First-principles data

formula & symmetry & experimental value & functional & result \\
\hline
antiperovskite tetramanganese nitride & Pm$\bar{3}$m & - & r²SCAN & rigidity modulus 92 GPa; E-modulus 224 GPa \\
lithium metaaluminate & P4$_1$2$_1$2 & volume 10.52 Å³/atom (diffraction) & r²SCAN & V/N 10 Å³ per atom \\
LuRuGe & Pnma & - & r2SCAN+rVV10 & computed energy gap 0.0 eV \\
ordered W$_{0.75}$Mo$_{0.25}$S$_2$ (0001) & P$\bar{6}$m2 & - & r2SCAN+rVV10 & γ$_{surf}$ 0.2 J m⁻² \\